First-principles data

zircon-type ScVO4, point defect Pb_Sc, 1 out of 6 / hybrid DFT (HSE06) / theoretical largest energy gap near the Fermi level: 1.631 eV / theoretical electronic gap between occupied and empty levels: 0.706 eV / net spin magnetic moment per cell: 1 Bohr magnetons / max. atomic spin moment ms: 0.244 Bohr magnetons [measured: undoped ScVO4 (I41/amd): optical gap = 3.49 eV (77 K, lowest band of the luminescence excitation spectrum)]
RaMn2O3 [C2/m], neutral O interstitial, 36-atom cell / r²SCAN+rVV10 / theoretical largest energy gap near the Fermi level: 0.765 eV / theoretical electronic gap between occupied and empty levels: 0.765 eV